Calculated properties

Within PET-OMAD-S (machine-learned potential), Mg2CdGe3O6 (Cm, #8) is found to have a volume per atom of 14.1 Å³/atom. Within PET-OMAD-S (machine-learned potential), ScNbVMo (Pm, #6) (uniaxial strain ε = +1.5% along [100]) is found to have a volume per atom of 16.5 Å³/atom. Within PBEsol, Pb2TaTiO6 (Fm-3m, #225) is found to have a volume per atom of 12.7 Å³/atom. Within r²SCAN, Al4NPAs2 (Cm, #8) ((001) in-plane biaxial strain of +3%) is found to have a volume per atom of 19.2 Å³/atom. Within PBE, GaVC2 (P3m1, #156) is found to have a volume per atom of 12.2 Å³/atom. Within PET-OMat-S (machine-learned potential), Ni4SiGe3 (P21/m, #11) is found to have a volume per atom of 13.3 Å³/atom. Within PBEsol, MnFe2Ni9 (Cmmm, #65) (at 3 GPa) is found to have a volume per atom of 10.5 Å³/atom. Measurements on BP (F-43m) find a volume of 11.77 Å³/atom (diffraction). BP (P-6m2) was studied in rev-vdW-DF2, where its volume per atom equals 15.9 Å³/atom. Within PET-OMAD-S (machine-learned potential), Li2BiNbO6 (R3, #146) is found to have a volume per atom of 11.0 Å³/atom. Within PET-OMAD-S+D3(BJ) (machine-learned potential), SrMg2Bi2 (P-3m1, #164) (uniaxial strain ε = -2.4% along [11-20]) is found to have a volume per atom of 29.4 Å³/atom. Within PBE+D3(BJ), HfZrS4 (P-3m1, #164) is found to have a volume per atom of 21.6 Å³/atom. ScYN2 (P3m1, #156) was studied in PBE, where its volume per atom equals 13.1 Å³/atom.